Simulation summary

Ba3SrNb2O9 (P63/mmc), at 4 GPa | DFT (PBE) | lattice parameter along the a axis: 5.992 Å | lattice parameter c: 15.70 Å | density ρ: 5.642 g/cm³ | mean NN distance: 2.156 Å | minimum distance from Ba to its nearest neighbors: 2.748 Å | longest Ba bond length in the first coordination shell: 3.016 Å [experiment: Ba3SrNb2O9 (P63/mmc) at ambient pressure: a = 6.064, c = 15.38 Å (diffraction)]
orthorhombic NiPt2Sb2 (Ibam) | DFT (PBE) | lattice parameter along the a axis: 6.318 Å | b lattice parameter: 11.12 Å | lattice parameter c: 5.167 Å